First-principles data

Formula & Symmetry & Case & Method & Result & lab value \\
\hline
L10 CoNi & - & Fe at the Ni position (Fe$_\text{Ni}$), 25% Fe doping & LDA & electronic DOS in a window of about ±0.4 eV centered on the Fermi energy 1.099 states/eV per atom; spin polarization near E$_{F}$ -54.73 %; net spin magnetic moment per cell 10.85 Bohr magnetons; maximum local spin moment 2.421 Bohr magnetons & - \\
BiSbTe$_{3}$ & - & neutral vacancy on the Bi sublattice (V$_\text{Bi}$) in a sheet, relative to the pure elements, supercell of 20 atoms & PET-OMat-S (machine-learned potential) & defect formation energy 1.74 eV & - \\
orthorhombic Cd$_{4}$Se$_{2}$STe & Pmm2 & - & HSE06+D3(BJ) & calculated band gap 1.27 eV & - \\
AlN & - & neutral vacancy on the N sublattice (V$_\text{N}$) in a sheet, 32-atom supercell & HSE03 & electron affinity 2.40 eV & - \\
HfTaN2 & P-6m2 & (11-20) surface, 7.6 Å film & vdW-DF2 & electron work function 3.88 eV & - \\
orthorhombic Na$_{3}$Sb & Immm & - & PBEsol & cell parameter a 5.266 Å; lattice parameter b 5.270 Å; lattice parameter c 7.410 Å; density 3.080 g/cm^3; average nearest-neighbor distance 3.220 Å; average distance d$_{avg}$ from Sb to the 8 nearest atoms 3.220 Å & Na3Sb (hexagonal, P63/mmc): density 2.67 g/cm³ (calculated density) \\
alpha-Rh$_{2}$O$_{3}$ & - & P at the O position (P$_\text{O}$), 8.33% P doping & PW91 & calculated largest eigenvalue gap in the neighborhood of the Fermi level 0.379 eV; calculated HOMO-LUMO gap 0.000 eV & undoped Rh2O3 (I, R-3c): band gap 1.4 eV \\
tetragonal HfTaC$_{2}$ & P4/mmm & - & PBEsol & heat of formation -0.87 eV/atom & - \\
orthorhombic CoFe(010) surface & Cmmm & 8.0 Å thick layer & PBEsol & electronic DOS in a window of about ±0.2 eV centered on the Fermi energy 0.936 states/eV per atom; spin polarization near E$_{F}$ -64.98 %; maximum local spin moment 2.808 Bohr magnetons & - \\
zinc-blende InAs & F-43m & neutral As vacancy, 32-atom cell & HSE06+D3(BJ) & calculated largest eigenvalue gap in the neighborhood of the Fermi level 0.908 eV; calculated HOMO-LUMO gap 0.081 eV; maximum local spin moment 0.025 Bohr magnetons & undoped InAs (cubic, F-43m): band gap 0.36 eV (300 K) \\
orthorhombic Ni$_{2}$GaBi(010) surface & Pmc2$_{1}$ & 18.0 Å thick layer & SevenNet-l3i5 (machine-learned potential) & surface energy 0.58 J/m^2 & - \\
TaNbWP3 & P3m1 & - & r2SCAN & electronic DOS in a window of about ±0.4 eV centered on the Fermi energy 0.329 states/eV per atom & - \\
monoclinic Ni$_{3}$Sn$_{4}$(001) surface & C2/m & 14.9 Å thick layer & PET-OMat-S (machine-learned potential) & surface energy 0.84 J/m^2 & - \\
monoclinic ordered Hf$_{0.5}$Ti$_{0.5}$O$_{2}$(010) surface & Pc & 14.8 Å thick layer & LDA & VBM depth below vacuum 7.52 eV & - \\
chalcopyrite CuAlSe$_{2}$(110) surface & - & 7.9 Å thick layer & PBEsol & VBM depth below vacuum 5.38 eV & - \\
alpha-ThSi2-type LaSi$_{2}$ & I4$_{1}$/amd & In at the Si position (In$_\text{Si}$), 1 in every 20 substituted & PBEsol & energy of substitution 0.68 eV & - \\
Sn2Ge3SiN8 & C2/m & - & PBEsol & calculated largest eigenvalue gap in the neighborhood of the Fermi level 0.938 eV; calculated HOMO-LUMO gap 0.938 eV & - \\
monoclinic Ni$_{3}$In$_{2}$Sb$_{2}$(010) surface & Cm & 4.1 Å thick layer & PBE & electronic DOS in a window of about ±0.2 eV centered on the Fermi energy 0.675 states/eV per atom & - \\
trigonal Si$_{3}$C & P3m1 & neutral vacancy on the Si sublattice (V$_\text{Si}$) (site 8 of 9), 36-atom supercell & PBEsol & electronic DOS in a window of about ±0.4 eV centered on the Fermi energy 0.200 states/eV per atom & - \\
B1 YN(001) surface & - & 12.3 Å thick layer & PBE & VBM depth below vacuum 3.22 eV & - \\
face-centered cubic Ni(001) surface & - & 8.7 Å thick layer & PBEsol & net magnetization 0.70 μB/atom & - \\
hexagonal BN & P$\bar{6}$m2 & - & GW (G₀W₀@PBE) & calculated band gap 6.06 eV & optical gap 6.04 eV (deep-UV cryogenic micro-photoluminescence of the exciton) \\
GaTe & - & sheet & PBE & VBM depth below vacuum 5.31 eV & - \\
rhombohedral ordered Li$_{3}$Sb$_{0.5}$As$_{0.5}$ & R$\bar{3}$m & - & HSE06 & calculated largest eigenvalue gap in the neighborhood of the Fermi level 1.408 eV; calculated HOMO-LUMO gap 1.408 eV & - \\
body-centered cubic Ta(001) surface & - & 6.6 Å thick layer & PBE & electron work function 3.87 eV & work function 4.15 eV (single crystal, (001) face) \\
TiPdSi2 & Pmc21 & (010) surface, 4.8 Å film & MACE-MPA-0 (machine-learned potential) & surface energy 1.36 J/m^2 & - \\
InTe & - & (110) film, about 13 Å thick & revPBE & electron work function 4.19 eV & - \\
trigonal MgCdZn$_{2}$S$_{4}$(11$\bar{2}$0) surface & P3m1 & 7.8 Å thick layer & PBEsol & calculated band gap 2.43 eV & - \\
trigonal Re$_{2}$WO$_{9}$ & P$\bar{3}$m1 & - & PBEsol & calculated band gap 0.00 eV & - \\
NiSi2 & Fm-3m & neutral Si-on-Ni antisite, 24-atom cell, Ni-rich & MACE-MPA-0 (machine-learned potential) & defect formation energy 3.47 eV & - \\
monoclinic Ni$_{2}$Cu$_{3}$(100) surface & C2/m & 3.6 Å thick layer & PBEsol & average nearest-neighbor distance 2.377 Å; slab thickness d between the centres of the outermost atoms 2.405 Å; minimum interatomic distance 2.293 Å & - \\
La2Co3 & Cmce & Fe substituting for Co (site 1 of 2), 16.7% Fe & r2SCAN+rVV10 & electronic DOS in a window of about ±0.4 eV centered on the Fermi energy 0.847 states/eV per atom; spin polarization near E$_{F}$ -20.37 %; net spin magnetic moment per cell 7.543 Bohr magnetons; maximum local spin moment 2.627 Bohr magnetons & - \\